| Compound | Symmetry | Functional | Remark | Result |
|---|---|---|---|---|
| La7Nb24VO72 | P1, triclinic | DFT-r2SCAN | the magnetic order is undecided | magnetic moment 0.02 μB per atom |
| Ca2AlO3Cl | P4/nmm, tetragonal | an estimate of Eu²⁺'s light (r²SCAN+U ΔSCF and a learned potential's force constants) | - | estimated Stokes shift of Eu²⁺ 0.31 eV; estimated width of Eu²⁺'s emission band at 300 K 244 meV |